Computed values

We ran revPBE+D3 on calciotantite (CaO₁₁Ta₄) and found that its E_f is -2.8 eV atom⁻¹.
We ran rev-vdW-DF2 on Cs₂Sb (space group Pnma, orthorhombic) and found that its E_f is -0.5 eV atom⁻¹.
We ran GGA-PBEsol on tantalum trichloride (space group C2/m, monoclinic) and found that its E_f is -1.3 eV atom⁻¹. When TaCl3 (phase not stated) is measured, the formation enthalpy is -130.5 kcal/mol, or -1.415 eV/atom (298 K).
We ran r2SCAN+D4 on α-lanthanum sesquisulfide and found that its E_f is -2.5 eV atom⁻¹. Experiment gives it a formation enthalpy of -2.668 eV/atom (orthorhombic).
When dicobalt boride (space group I4/mcm, tetragonal) is calculated with PBE0, the E_f is 0.0 eV atom⁻¹.
When B33 HfPt (space group Cmcm) is calculated with r2SCAN+D4, the E_f is -1.2 eV atom⁻¹. Experimentally, HfPt (Cmcm) has a formation enthalpy of -226 kJ/mol (experimental value quoted from Gachon et al.).
When K2NiF4-type distrontium ruthenate is calculated with MS2, the E_f is -2.2 eV atom⁻¹.
We ran r2SCAN meta-GGA on niobium pentafluoride (space group C2/m, monoclinic) and found that its E_f is -3.3 eV atom⁻¹. In experiments on it, the formation enthalpy is -1810 kJ/mol (298 K).
When rubidium metaborate (space group R3̄c, rhombohedral) is calculated with HSEsol, the E_f is -2.4 eV atom⁻¹. In experiments on it, the formation enthalpy is -971 kJ/mol (298 K).
When B2 RhY (space group Pm3̄m, cubic) is calculated with r2SCAN meta-GGA, the E_f is -0.9 eV atom⁻¹. Experiment gives it a formation enthalpy of -152 kJ/mol (298 K, high temperature calorimetry).
When thallium vanadium sulfide (space group I4̄3m, cubic) is calculated with BEEF-vdW, the E_f is -0.7 eV atom⁻¹.
We ran PBE+D3 on orthorhombic silver niobium oxide (space group Pbcm, orthorhombic) and found that its E_f is -1.8 eV atom⁻¹.